First-principles data

[HSE06 hybrid DFT] monoclinic AsS2 in P21, vanadium incorporated on the As sublattice (site 3 of 4), 1/8 substitution: theoretical maximum gap around the Fermi energy = 1.557 eV, theoretical energy separation between the highest filled and lowest empty states = 1.557 eV, total magnetization of the cell = 2 Bohr magnetons, maximum site-projected spin moment = 1.810 Bohr magnetons
[HSE06 hybrid DFT] monoclinic Cd3SSeTe in Pm, neutral Se on the S site (SeS) (site 1 of 2), 24-site supercell: theoretical maximum gap around the Fermi energy = 1.230 eV, theoretical energy separation between the highest filled and lowest empty states = 1.230 eV
[HSE06 hybrid DFT] trigonal strontium zincate (SrZnO2) in P3121: theoretical maximum gap around the Fermi energy = 3.859 eV, theoretical energy separation between the highest filled and lowest empty states = 3.859 eV; vs expt.: SrZnO2 (Pnma): band gap = 3.95 eV (nanostructure, optical absorption edge)
[r2SCAN meta-GGA] triclinic Ca2CrN3 in P-1, Na incorporated on the Ca sublattice (NaCa) (site 1 of 2), 1/12 substitution: theoretical maximum gap around the Fermi energy = 0.420 eV, theoretical energy separation between the highest filled and lowest empty states = 0.133 eV
[HSE06 hybrid DFT] rhombohedral Na2TaBiO6 in R3, Mo incorporated on the Ta sublattice (MoTa), 25% Mo doping: theoretical maximum gap around the Fermi energy = 1.925 eV, theoretical energy separation between the highest filled and lowest empty states = 0.000 eV
[HSE06 hybrid DFT] monoclinic Sc2InN3 in P2/m, neutral In-site vacancy (VIn), 24-site supercell (remark: doubtful: the moment doesn't fit the electron count, so bands are partly filled on this k-mesh): theoretical maximum gap around the Fermi energy = 0.592 eV, theoretical energy separation between the highest filled and lowest empty states = 0.000 eV, total magnetization of the cell = 1.999 Bohr magnetons, maximum site-projected spin moment = 0.426 Bohr magnetons
[GGA-PBEsol] orthorhombic TaCl3Br in Immm, Se incorporated on the Br sublattice (SeBr), 1/8 substitution (remark: doubtful): theoretical maximum gap around the Fermi energy = 0.559 eV
[GGA-PBEsol] SrTe2 in Pnma, Se substituting for Te (8-fold site), 12.5% Se: theoretical maximum gap around the Fermi energy = 0.419 eV, theoretical energy separation between the highest filled and lowest empty states = 0.419 eV